At the PBE level, the Bi_Mo defect (site 3 of 4) in Mo4Se3Te5 (Pm) (1 out of 8) shows a density of states within about 0.4 eV of the Fermi level of 0.458 states/eV per atom. At the PBEsol level, Y2Sc4AlGaN8 (Cmmm) shows a mean distance from Ga to its 6 nearest neighbours of 2.264 Å. Experiment gives ZnAl2Se4 (I-4) a volume of 23.58 Å³/atom (diffraction). According to r2SCAN, defect chalcopyrite ZnAl2Se4 has a volume of 24.2 Å³ per atom. At the PW91 level, a (11-20)-oriented ZnSiN2 surface (R3m) (t_film = 4.6 Å) (remark: doubtful: it includes the strain energy of another functional's geometry) shows a surface energy of 1.50 J/m². At the LDA level, a (001)-oriented CoAl2 surface (P2/m) (t_film = 6.3 Å) (remark: doubtful: it includes the strain energy of another functional's geometry) shows a surface energy of 2.01 J/m². According to PBE, a (100)-oriented IrO2 surface (P4_2/mnm) (t_film = 4.5 Å) has a mean distance to the nearest neighbour of 1.955 Å, a distance between the film's outermost nuclei of 4.093 Å and a shortest distance between two atoms of 1.953 Å. According to PBE, a (010)-oriented HfZrNbN3 surface (Imm2) (t_film = 6.7 Å) has a mean distance to the nearest neighbour of 2.178 Å, a distance between the film's outermost nuclei of 4.753 Å and a shortest distance between two atoms of 2.032 Å. At the PBEsol level, the (010) surface of Ge2STe (Cm) (8.1 Å film) (remark: doubtful: it includes the strain energy of another functional's geometry) shows a surface energy of 0.34 J/m².